Simulation summary

Task: estimate the mBEEF result for B2 ScSb.
Answer: volume 23.4 Å³/atom
In the lab, ScSb (Fm-3m) shows a volume of 24.87 Å³/atom (diffraction).

Task: estimate the HSE06@PBE result for NaBaHfNbO6 in F-43m.
Answer: calculated min. direct gap 4.332 eV

Q: What does HSE06+BSE give for Ag2UF8 in I4/mmm (remark: doubtful)?
A: The lowest direct exciton binding energy is 1.214 eV and the optical gap (lowest bright exciton) is 1.778 eV.

Task: estimate the TM result for Cs3FeO4 in I4/mmm.
Answer: total magnetic moment per atom 0.46 μB/atom

Task: estimate the SCAN+rVV10 result for HfTa4C4P in I4/mmm.
Answer: electronic DOS in a window of about ±0.2 eV centered on the Fermi energy 0.326 states/eV per atom

Q: What does hybrid DFT (HSE06) give for Pb2MgSnSe2S2 in Pm (in the unit cell of Pb2CdSnSe2S2)?
A: The calculated band-gap energy is 0.16 eV.

Task: estimate the vdW-DF-C09 result for RbMgBiCl6 in P312 (under 3 GPa pressure).
Answer: calculated band-gap energy 3.72 eV

Q: What does PET-MAD-S 1.6 (machine-learned potential) give for ordered SnS0.75Te0.25 in Cmmm (remark: without LO-TO splitting)?
A: The highest Γ-point phonon frequency is 184 cm^-1.

Q: What does rVV10 give for C4H6I2N2Zn in Cmcm (under 2 GPa pressure)?
A: The calculated min. direct gap is 3.437 eV.

Task: estimate the PET-OMAD-S (machine-learned potential) result for Zn4P in Pm-3m.
Answer: E_form 0.44 eV atom⁻¹

Q: What does r2SCANh give for ordered In0.5Sc0.5N in P-3m1?
A: The calculated min. direct gap is 2.040 eV.

Task: estimate the PET-OMat-S (machine-learned potential) result for ZrPt2Ni in I4/mmm.
Answer: B0 208 GPa